Computed values

HfO6Pb2Ti (I4/m, #87)
functional: RPBE
volume per atom: 14 A^3/atom

AlGaO3 (P2_1, #4), uniaxial [100] strain of -0.75%
functional: DFT (PBEsol)
m_e*: 0.41 m_0

Al2LaO6Sc (I-42m, #121), cell parameters taken from LaYAl2O6
functional: optB86b-vdW
calculated band-gap energy: 3.0 eV

Ag3BrCl2IRb (P4/mmm, #123)
functional: PET-OMat-S (machine-learned potential)
volume per atom: 30 A^3/atom

NbS4W (P-6m2, #187), (0001) in-plane biaxial strain of -0.5%
functional: DFT (PBE)
near-Fermi-level density of states (DOS, window half-width ≈ 0.2 eV): 0.409 states/eV per atom

B20 nickel monosilicide (P2_13, #198)
functional: PET-MAD-S 1.6 (machine-learned potential)
volume per atom: 11 A^3/atom
observed: NiSi (Pnma): volume 12.09 Å³/atom (diffraction)

InAlO3 (R3c), -1% biaxial strain in the (0001) plane
functional: DFT (PBE)
strain-induced change in total energy: 3.138 meV/atom
average in-plane stress (σ_xx + σ_yy)/2 (tensile > 0): -4.539 GPa

NiSiSb (Pbca)
functional: DFT (PBE)
volume per atom: 17 A^3/atom

TaMoN (P4/nmm), +0.8% uniaxial strain along [100]
functional: DFT (PBE)
calculated band-gap energy: 0.0 eV

CGePbSe (R3m, #160)
functional: DFT-LDA
formation energy: 0.4 eV per atom

FeGe2Mn (P6/mmm, #191), (0001) in-plane biaxial strain of +1%, no out-of-plane cell relaxation
functional: DFT (PBE)
near-Fermi-level density of states (DOS, window half-width ≈ 0.4 eV): 0.836 states/eV per atom
spin polarization ratio near the Fermi energy: -18.65 %
maximum atom-resolved spin moment: 1.731 Bohr magnetons

HgSnS2 (P-6m2)
functional: rev-vdW-DF2
density ρ: 5.213 g cm⁻³
mean nearest-neighbor separation: 2.573 Å
lattice constant a: 4.126 Å
unit-cell edge length c: 16.57 Å
mean Hg-site bond distance (CN = 3): 2.446 Å